DFT results

We ran PBEsol on SnGeSSe (space group Pm) (-2% biaxial strain in the (001) plane) and found that its effective mass of electrons is 0.21 m_e. When PtGeO2 (space group P4mm) is calculated with rev-vdW-DF2, the wavenumber of the lowest-lying optical phonon at the Brillouin zone centre (negative if imaginary) is -67.80 cm-1. We ran PBE on TaMo (space group Cmmm) (ε_biax = +1.6% in the (001) plane) and found that its mean atomic volume is 17.2 Å³/atom. When HfTi3O8 (space group C2/m) (+0.8% uniaxial strain along [001]) is calculated with GFN1-xTB (tight binding), the mean atomic volume is 9.7 Å³/atom. We ran PBE on ZrSi2-type hafnium disilicide and found that its electronic density of states near the Fermi level (within about 0.2 eV) is 0.250 states/eV per atom, its directionally averaged bare plasma frequency is 3.885 eV and its ⟨ρλ⟩ (orientational average) is 21.60 10⁻¹⁶ Ω m². Measurements on HfSi2 (Cmcm) find a plasma energy of 1.5 eV (Drude parameters from optical data collated by Nava et al.). We ran PBEsol on In4PAs2Sb (space group Cm) (remark: doubtful) and found that its θD^el is 232.9 K. When ordered Ga0.125Al0.875P (space group Pm) (under uniaxial strain of +1% in the [010] direction) is calculated with PET-MAD-S 1.6 (machine-learned potential), the strain energy is 0.862 meV atom⁻¹ and the uniaxial normal stress (compression negative) is 1.300 GPa. When TaSbO5 (space group I4mm) (at a pressure of 5 GPa) is calculated with LAK (remark: doubtful), the orientationally averaged effective hole mass (harmonic average) is 1.476 m_e. We ran PBEsol on Sc2YGaN4 (space group Pmmm) and found that its polycrystalline shear wave velocity is 4.611 km s⁻¹ and its θD^el is 673.6 K. We ran PBEsol on Cu3Ag3Sn2 (space group Pm) and found that its mean atomic volume is 17.3 Å³/atom. When InScO3 (space group P3m1) ((11-20) in-plane biaxial strain of +2.4%, no out-of-plane cell relaxation) is calculated with PBEsol, the calculated direct gap Eg,dir is 1.959 eV. We ran LDA on ScSnSe2I (space group I-4m2) and found that its C13 is 32.03 GPa, its C33 is 80.97 GPa, its C44 is 8.25 GPa, its Poisson's ratio (Voigt–Reuss–Hill average) is 0.372, its polycrystalline P-wave velocity is 3.612 km s⁻¹ and its polycrystalline shear wave velocity is 1.633 km s⁻¹. When BaSr2Ti2SnO9 (space group P3m1) (ε_biax = +1% in the (11-20) plane) is calculated with PBE, the calculated energy band gap is 2.47 eV. We ran PBEsol on AlBN2 (space group R3m) (ε_biax = +2% in the (0001) plane) and found that its effective mass of electrons is 0.42 m_e. When ordered W0.75Mo0.25Se2 (space group Pmm2) (ε_biax = +1.5% in the (010) plane) is calculated with rev-vdW-DF2 (remark: doubtful), the effective mass of electrons is 0.76 m_e. We ran PET-MAD-S 1.6 (machine-learned potential) on tin monophosphide (space group I4mm) (ε_biax = -1% in the (001) plane) (remark: without LO-TO splitting) and found that its top zone-centre optical mode is 278 cm-1. We ran vdW-DF on yttrium niobate (space group P-4m2) (at a pressure of 5 GPa) and found that its orientationally averaged effective hole mass (harmonic average) is 1.368 m_e. We ran WC on c-hafnium oxide and found that its calculated direct gap Eg,dir is 3.763 eV. As measured, HfO2 (phase not stated) has a smallest direct gap of 5.9 eV. We ran PBEsol on RuCo3NiSi10 (space group Imm2) (ε_biax = +3% in the (001) plane) and found that its mean atomic volume is 13.3 Å³/atom. We ran MACE-MPA-0 (machine-learned potential) on samarium monosulfide (space group Fm-3m) (remark: without LO-TO splitting) and found that its top zone-centre optical mode is 223 cm-1. Measurements on it find a highest zone-centre phonon of 185.5 cm⁻¹ (black (divalent) phase, single crystal, 295 K, infrared reflectivity). We ran PBEsol on magnesium germanium nitride (space group R-3m) ((0001) in-plane biaxial strain of +2%, no out-of-plane cell relaxation) and found that its low-frequency dielectric constant is 26.3. When platinum (space group Fm-3m) is calculated with LDA, the mean atomic volume is 14.7 Å³/atom. In experiments on it, the volume is 15.09 Å³/atom (diffraction). When GdEr3S5Se (space group P21/m) is calculated with PBE+U, the mean atomic volume is 23.6 Å³/atom. We ran PBE on InGaPAs (space group Pmm2) (ε_biax = +0.75% in the (001) plane) and found that its mean atomic volume is 25.2 Å³/atom. When silica (space group P3121) (ε_biax = +1.2% in the (0001) plane) is calculated with r²SCAN, the mean atomic volume is 12.9 Å³/atom. Measurements on unstrained SiO2 (P3121) find a volume of 12.56 Å³/atom (diffraction). We ran PBEsol on Ga2Al2GeO8 (space group C2/m) and found that its orientationally averaged effective hole mass (harmonic average) is 2.961 m_e. When Pb3HfZrTiO9 (space group P3m1) (ε_biax = +1% in the (0001) plane) is calculated with PBEsol (remark: doubtful), the effective mass of electrons is 0.49 m_e. We ran PBE+U on SrPb2V6O18 (space group R3m) and found that its net magnetic moment μ is 0.00 Bohr magnetons per atom. When TaSi4C3Ge2 (space group P3m1) is calculated with rev-vdW-DF2, the mass per unit volume is 5.641 g/cm3, the mean nearest-neighbour (NN) spacing is 2.099 angstrom, the cell length a is 3.037 angstrom, the c lattice constant is 17.49 angstrom and the Ta-site bond distance averaged over the first neighbor shell is 2.115 angstrom. When ZrSe2 (space group Fm-3m) is calculated with LDA, the avg. Fermi velocity vF is 3.235 10⁵ m/s. We ran LDA on TiSiC2 (space group P3m1) and found that its mean atomic volume is 11.4 Å³/atom. We ran revPBE+D3(BJ) on trigonal tellurium and found that its mean atomic volume is 31.6 Å³/atom. In the lab, Te (P3221) shows a volume of 33.77 Å³/atom (diffraction).